Simulation summary

With RPBE, we obtain for In$_{2}$GaP$_{3}$ (P3m1) a cell volume per atom of 26 Å³ per atom.

With SevenNet-l3i5 (machine-learned potential), we obtain for trimanganese tetraoxide (Fd-3m) (at 8 GPa) a cell volume per atom of 11 Å³ per atom. Experiment gives Mn3O4 (I41/amd) at ambient pressure a volume of 11.21 Å³/atom (diffraction).

With SevenNet-0 (machine-learned potential), we obtain for GdLaO3 (P3m1) a cell volume per atom of 16 Å³ per atom.

With PBEsol+D3(BJ), we obtain for cubic LaAlO3 (Pm-3m) (-0.8% biaxial strain in the (001) plane) a cell volume per atom of 10 Å³ per atom. In experiments on unstrained LaAlO3 (Pm-3m), the volume is 11.08 Å³/atom (diffraction).

With rev-vdW-DF2, we obtain for ZnGeO$_{2}$ (Cmc2$_{1}$) (at 4.5 GPa) a cell volume per atom of 11 Å³ per atom.

With SevenNet-l3i5+D3(BJ) (machine-learned potential), we obtain for SrPbTi2O6 (I-42m) (+1% uniaxial strain along [001]) a cell volume per atom of 12 Å³ per atom.

With PBEsol, we obtain for Cr4GaAlB4 (Cmmm) a cell volume per atom of 9 Å³ per atom.

With SevenNet-l3i5 (machine-learned potential), we obtain for SnSi$_{2}$CGe$_{2}$ (P3m1) (at 5 GPa) (remark: doubtful: it relaxed to a cell whose proportions differ from the given one's by over 8%) a cell volume per atom of 18 Å³ per atom.